Task: estimate the GFN1-xTB (tight binding) result for Ge3 Si2 Sn1 [#156].
Answer: volume per atom 25 Å3/atom

Q: What does DFT-PBE give for Ag1 Zn3 [#187]?
A: The unit-cell edge length a is 2.861 angstrom, the c-axis lattice parameter is 8.793 angstrom, the theoretical density is 8.099 g cm⁻³, the average nearest-neighbor distance is 2.732 angstrom, the min. Ag–1NN distance is 2.786 angstrom and the d_max from Ag to its first coordination shell is 2.861 angstrom.

Q: What does DFT (r2SCAN) give for BaPbHf2O6 [P4/mmm]?
A: The theoretical density is 9.233 g cm⁻³, the average nearest-neighbor distance is 2.249 angstrom, the unit-cell edge length a is 5.875 angstrom, the c-axis lattice parameter is 4.156 angstrom and the ⟨d⟩ from the Pb site to its 12 NNs is 2.938 angstrom.

Task: estimate the PBE+U result for Cu4V2O7 [C2221].
Answer: maximum local spin moment 0.000 μB

Task: estimate the DFT-PBEsol result for CdSnO2 [P4/nmm] (on the lattice of ZnSnO2).
Answer: electronic DOS in a window of about ±0.2 eV centered on the Fermi energy 0.179 states/eV per atom

Task: estimate the WC result for lepidocrocite (HFeO2) [Cmcm] (at 10 GPa) (remark: not the ground state).
Answer: magnetic moment per atom 0.9 μ_B/atom

Q: What does DFT-PBEsol give for C3 Mo1 Ta2 [#164]?
A: The volume per atom is 11 Å3/atom.

Q: What does DFT-PBEsol give for Cu1 K5 Sb2 [#166] (under biaxial strain of -1.2% in the (0001) plane) (remark: doubtful)?
A: The hole effective mass (harmonic mean over directions) is 1.058 m_0.

Task: estimate the HSEsol result for O4 Si1 Sn1 [#65].
Answer: computed minimum direct energy gap 3.535 eV

Q: What does DFT (r2SCAN) give for ScGaN2O8 [P-4]?
A: The average electron effective mass is 2.54 m_0.

Q: What does DFT-PBE give for Cd1 O6 W2 Zn1 [#146]?
A: The electronic DOS in a window of about ±0.2 eV centered on the Fermi energy is 0.455 states/eV per atom.

Task: estimate the DFT (r2SCAN) result for Pb4SeSTe2 [P4/mmm].
Answer: hole effective mass (harmonic mean over directions) 0.106 m_0

Task: estimate the hybrid DFT (HSE06) result for Hg1 Se2 Zn1 [#160].
Answer: computed VBM–CBM gap 0.8 eV

Q: What does MACE-MPA-0 (machine-learned potential) give for elemental iron (Fe) [#225]?
A: The volume per atom is 10 Å3/atom.
In the lab, Fe (Fm-3m) shows a volume of 11.58 Å³/atom (diffraction).

Task: estimate the DFT (r2SCAN) result for As1 B1 N1 P1 [#156].
Answer: enthalpy of formation 0.3 eV per atom

Q: What does DFT (r2SCAN) give for O6 Sn1 Sr2 Zr1 [#127]?
A: The energy relative to the I4/m ordering is 9.610 meV per atom.

Task: estimate the HSE03 result for Ag3 Se2 Ta1 Te2 [#35].
Answer: computed minimum direct energy gap 2.296 eV

Task: estimate the MACE-MPA-0 (machine-learned potential) result for SmCuGa3 [I-4m2].
Answer: enthalpy of formation -0.5 eV per atom

Task: estimate the MACE-MPA-0+D3(BJ) (machine-learned potential) result for CdZnSn2O6 [R3] (-1.5% biaxial strain in the (10-10) plane).
Answer: strain-induced change in total energy 3.723 meV per atom and mean in-plane normal stress in the tension-positive convention -3.275 GPa

Q: What does rSCAN give for C8 Si5 Ti3 [#81]?
A: The hole effective mass (harmonic mean over directions) is 1.563 m_0.

Q: What does DFT (LDA) give for Cu3 Ti2 V1 [#156]?
A: The computed VBM–CBM gap is 0.0 eV.

Task: estimate the DFT-PBE result for rock-salt nickelous oxide (under biaxial strain of +2% in the (001) plane) (remark: not the ground state).
Answer: computed VBM–CBM gap 0.0 eV
Experimentally, unstrained NiO (rock salt, Fm-3m) has a band gap of 3.7 eV.

Task: estimate the RPBE result for zirconium(IV) silicate (ZrSiO4) [#26].
Answer: enthalpy of formation -2.7 eV per atom
Experimentally, ZrSiO4 (zircon, I41/amd) has a formation enthalpy of -2023.8 kJ/mol (298 K).

Q: What does DFT (r2SCAN) give for Al1 Mg1 Si1 [#129] (at the lattice parameters of NaAlSi)?
A: The bulk modulus is 27 GPa.

Task: estimate the vdW-DF-cx result for Ni1 Si4 Ta3 [#6] (remark: doubtful: it includes the strain energy of another functional's geometry).
Answer: enthalpy of formation -0.3 eV per atom

Q: What does DFT (r2SCAN) give for tin(IV) oxide (SnO2) [#137] (remark: doubtful: the cell is unstable against strain in DFT)?
A: The elastic stiffness c11 is 295.8 GPa, the elastic stiffness c12 is 279.1 GPa, the elastic stiffness c13 is 72.45 GPa, the elastic stiffness c33 is 213.0 GPa and the elastic stiffness c44 is -27.83 GPa.

Task: estimate the DFT-PBE result for wurtzite GaP [P63mc] (+1.6% biaxial strain in the (10-10) plane) (remark: doubtful: the result may have an error that comes from the set-up or the analysis).
Answer: average electron effective mass 0.12 m_0
Measurements on unstrained GaP (zincblende, F-43m) find an electron mass of 0.34 m_e.

Q: What does MACE-MPA-0 (machine-learned potential) give for Pt2 Si3 [#194] (under biaxial strain of -0.75% in the (0001) plane)?
A: The lowest Γ-point phonon frequency excluding acoustic modes (imaginary reported as negative) is 41.41 cm-1.

Q: What does PET-OMat-S (machine-learned potential) give for F4 Mn1 Ni1 [#65] (under biaxial strain of +2% in the (001) plane)?
A: The strain-induced change in total energy is 4.352 meV per atom and the mean in-plane normal stress in the tension-positive convention is 2.696 GPa.

Task: estimate the DFT (r2SCAN) result for Hg2 Se1 Te1 [#156].
Answer: volume per atom 33 Å3/atom

Task: estimate the SevenNet-0+D3(BJ) (machine-learned potential) result for Y4P2O3 [P-6m2].
Answer: volume per atom 18 Å3/atom

Q: What does DFT-PBEsol give for galena (PbS) [Fm-3m] (started as R3m)?
A: The bulk modulus is 60 GPa.
Experimentally, it has a bulk modulus of 52.88 GPa (galena, 298 K).